Computed values

crystal; symmetry; system; theory; result; observed
ZrCoAl₅; P4/mmm; -; r2SCAN-L; formation energy -0.5 eV per atom; -
Ag₅Sn; P2/m; -; HISS; calculated band gap 0.0 eV; -
MgCdZnO₃; P3m1; -; PBEsol+D3; formation energy -1.8 eV per atom; -
Ti2MoCu; P4/mmm; -; r2SCAN+SOC; "density of states within about 0.2 eV of the Fermi level 0.937 states/eV per atom; mean Fermi velocity 3.343 10⁵ m/s"; -
MgZrIrMn; F-43m; -; HSE06; "elastic constant C44 93.21 GPa; largest spin moment on one atom 4.370 μB; Poisson's ratio (Hill average) 0.301"; -
Zr₂VC₃; Immm; fixed Zr₂TiC₃ cell; MS-B86bl; density of states within about 0.2 eV of the Fermi level 0.369 states/eV per atom; -
Zr2TaNbO8F2; P2; +1.5% biaxial strain in the (001) plane; PET-OMAD-S (machine-learned potential); "energy relative to the unstrained cell 5.517 meV/atom; mean in-plane stress, positive in tension 4.335 GPa"; -
CaInO2Br; C2/m; -; PBEsol; elastic Debye temperature 262.3 K; -
CuBC4N4; P-43m; -3% uniaxial strain along [001]; EV93; "mean electronic relative permittivity 3.181; long-wavelength refractive index (mean over directions) 1.784; birefringence (extraordinary less ordinary index) -0.034"; -
L12 TaCo₃; Pm-3m; -; PBEsol; formation energy -0.3 eV per atom; -
ordered Al₀.₂₅In₀.₇₅P₀.₂₅As₀.₇₅; Cm; -; r2SCAN; "mean distance from In to its 6 nearest neighbours 2.811 Å; mean distance from Al to its 6 nearest neighbours 2.657 Å"; -
chalcopyrite CuTlSe₂; -; -; r2SCAN; "density 6.880 g/cm³; mean distance to the nearest neighbour 2.487 Å; lattice constant a 5.892 Å; lattice constant c 11.85 Å; mean distance from Tl to its 4 nearest neighbours 2.721 Å"; density = 7.08 g/cm³ (chalcopyrite), a = 5.844, c = 11.65 Å (chalcopyrite, 298 K, low-temperature form)
ordered Mo₀.₇₅W₀.₂₅O₃; Cm; pressurized to 6 GPa; PBEsol; calculated band gap 1.0 eV; -
chalcopyrite silver aluminum ditelluride; -; uniaxially strained by -0.8% along [110]; BLYP; calculated smallest direct gap 1.189 eV; unstrained AgAlTe2 (I-42d): band gap = 2.35 eV
LaHTeS; Pm; -; MACE-MPA-0 (machine-learned potential); "shear modulus (Hill average) 13.30 GPa; Young's modulus (Hill average) 33.96 GPa; highest zone-centre vibration of the computed cell 2540 cm⁻¹; Poisson's ratio (Hill average) 0.276; longitudinal speed of sound in a polycrystal 3.055 km/s; transverse speed of sound in a polycrystal 1.698 km/s"; -
ruthenia; Pnnm; fixed RuN₂ cell; MACE-MPA-0 (machine-learned potential); highest zone-centre vibration of the computed cell 739.3 cm⁻¹; -